With PET-OMat-S (machine-learned potential), we obtain for Li2NaPb (space group Fm-3m, cubic) a cell volume per atom of 21.7 Å3/atom.

In experiments on In (I4/mmm), the volume is 26.14 Å³/atom (diffraction). With SevenNet-0 (machine-learned potential), we obtain for In (space group Cmcm) a cell volume per atom of 27.7 Å3/atom.

With LDA, we obtain for a sheet of AsN (space group Cmc21) (1 layer) a cleavage energy Ecl of 0.33 J/m2.

With r²SCAN, we obtain for Ce substituting for La in L12 LaSn3 (space group Pm-3m) (1 in 8) an energy of substitution of 0.24 eV.

Calculations on a (1 0 0)-oriented surface of Fe5Ni2 (space group C2/m, monoclinic) (d_slab = 12.2 Å) with MACE-MPA-0 (machine-learned potential) yield a surface energy γ of 2.28 J/m2.

With GGA-PBEsol, we obtain for MgCN2 (magnesium carbodiimide) (space group C2/m, monoclinic) a static dielectric constant of 8.3.

With HSEsol, we obtain for Ga substituting for Si in SnSi3C4 (space group P-43m) (1 in 12) a calculated widest band gap in the vicinity of the Fermi level of 2.112 eV and a calculated occupied-unoccupied gap of 0.000 eV.

With PET-MAD-S 1.6 (machine-learned potential), we obtain for In3GaP4 (space group Pm, monoclinic) a cell volume per atom of 24.3 Å3/atom.